{"formula": "orthorhombic MgGa2SnN4", "sg": "Pmm2", "xc": "r²SCAN", "calculated band-gap energy [eV]": 0.88}
{"formula": "cubic xenon", "sg": "Im-3m", "xc": "rVV10", "CBM effective mass [m₀]": 0.36}
{"formula": "ZnCd2Sn3O6", "sg": "P4mm", "case": "at 6 GPa", "xc": "PBE0", "calculated lowest direct bandgap [eV]": 2.096}
{"formula": "orthorhombic Ag2HgGeS2Te2", "sg": "Ama2", "xc": "r²SCAN", "energy relative to the Fmm2 ordering [meV/atom]": 6.653}
{"formula": "cubic Cu6PbWSe8", "sg": "F-43m", "xc": "HSE", "calculated band-gap energy [eV]": 0.42}
{"formula": "monoclinic Zr2Ti2Si3GeTe4", "sg": "Pm", "xc": "PET-MAD-S 1.6 (machine-learned potential)", "remark": "doubtful: it relaxed to a cell whose proportions differ from the given one's by over 8%", "modulus of rigidity (Hill average) [GPa]": 30.15, "aggregate Young's modulus Y (VRH) [GPa]": 71.52, "maximum phonon frequency at Γ (simulation cell) [cm⁻¹]": 345.2, "energy relative to the Fmm2 ordering [meV/atom]": 4.078, "Poisson's ratio (Voigt–Reuss–Hill average)": 0.186, "longitudinal sound velocity vl (polycrystalline) [km s⁻¹]": 3.629}
{"formula": "orthorhombic NbMo5", "sg": "Cmmm", "xc": "HSEsol+SOC", "N(E) within ~0.2 eV of EF [states/eV per atom]": 0.425}
{"formula": "cubic W4NiGaS8", "sg": "F-43m", "xc": "r²SCAN", "a [Å]": 9.887, "crystallographic density Dx [g/cm^3]": 7.699, "mean NN distance [Å]": 2.229}
{"formula": "triclinic Mg2Hg4Se5S", "sg": "P1", "xc": "GGA-PBEsol", "volume per atom [Å³/atom]": 27.3}
{"formula": "trigonal VMo2Se6", "sg": "P-31m", "xc": "HSE", "remark": "doubtful: it includes the strain energy of another functional's geometry", "ΔHf [eV atom⁻¹]": -0.56}
{"formula": "tetragonal Co2PdNi9", "sg": "P4/mmm", "xc": "r²SCAN", "N(E) within ~0.4 eV of EF [states/eV per atom]": 1.109, "DOS spin polarization near EF [%]": -73.76, "maximum site-projected spin moment [Bohr magnetons]": 2.029}
{"formula": "tetragonal ordered Pt2Ge0.5Si0.5", "sg": "P4/mmm", "xc": "GGA-PBEsol", "ΔHf [eV atom⁻¹]": -0.57}
{"formula": "monoclinic ordered Mg0.5Cd0.5Cl", "sg": "C2/m", "xc": "rVV10", "crystallographic density Dx [g/cm^3]": 3.275, "mean NN distance [Å]": 2.782, "a [Å]": 6.244, "b-axis length [Å]": 3.605, "unit-cell edge length c [Å]": 9.578, "conventional-cell β [deg]": 102.4}
{"formula": "tetragonal LiZn2SbSe4", "sg": "I-42m", "xc": "MACE-MPA-0 (machine-learned potential)", "volume per atom [Å³/atom]": 26.8}
{"formula": "trigonal Tl2LiTiCl6", "sg": "P-3m1", "xc": "optB88-vdW", "N(E) within ~0.2 eV of EF [states/eV per atom]": 0.557, "DOS spin polarization near EF [%]": 99.99, "maximum site-projected spin moment [Bohr magnetons]": 0.870}
{"formula": "GdHgGa", "sg": "P63/mmc", "xc": "vdW-DF2", "net spin moment [μB per atom]": 2.45}
{"formula": "delafossite AgScO2", "xc": "HSE", "crystallographic density Dx [g/cm^3]": 5.540, "mean NN distance [Å]": 2.085, "a [Å]": 3.217, "unit-cell edge length c [Å]": 18.55, "average distance from the Ag site to its 2 nearest neighbors [Å]": 2.075, "observed": "a = 3.211, c = 18.538 Å (3-layer polytype, powder)"}
{"formula": "hexagonal Cu6InSn", "sg": "P-6m2", "case": "biaxial ε∥ = +0.75%, (0001) plane", "xc": "optPBE-vdW", "N(E) within ~0.2 eV of EF [states/eV per atom]": 0.316, "strain energy [meV/atom]": 0.603, "mean biaxial stress (tension positive) [GPa]": 0.988}
{"formula": "monoclinic SnZnO2", "sg": "P2_1/m", "xc": "r2SCAN+D3(BJ)", "a [Å]": 4.786, "b-axis length [Å]": 3.401, "unit-cell edge length c [Å]": 7.352, "crystallographic density Dx [g/cm^3]": 6.097, "mean NN distance [Å]": 2.033, "conventional-cell β [deg]": 100.5}
{"formula": "monoclinic La4FeCuCo2Ge8", "sg": "Cm", "case": "biaxial ε∥ = -1.5%, (001) plane", "xc": "HSE", "volume per atom [Å³/atom]": 19.0}
{"formula": "Mn2AlGaN", "sg": "P4/mmm", "xc": "GGA-PBEsol", "remark": "without LO-TO splitting", "top zone-centre optical mode [cm⁻¹]": 793}
{"formula": "RhPtCu2Al2", "sg": "Fmm2", "xc": "GGA-PBEsol", "N(E) within ~0.2 eV of EF [states/eV per atom]": 0.537}
{"formula": "tetragonal ordered W1.5Mo1.5Pt", "sg": "P-4m2", "case": "biaxial ε∥ = +2.4%, (001) plane", "xc": "r²SCAN", "a [Å]": 4.064, "unit-cell edge length c [Å]": 7.651, "crystallographic density Dx [g/cm^3]": 16.16, "mean NN distance [Å]": 2.790, "shortest Mo–neighbor distance in the first coordination shell [Å]": 2.789, "maximum distance from Mo to its first-shell neighbors [Å]": 2.874}
{"formula": "trigonal PtCu2Al3", "sg": "P-3m1", "xc": "HSE", "N(E) within ~0.2 eV of EF [states/eV per atom]": 0.164}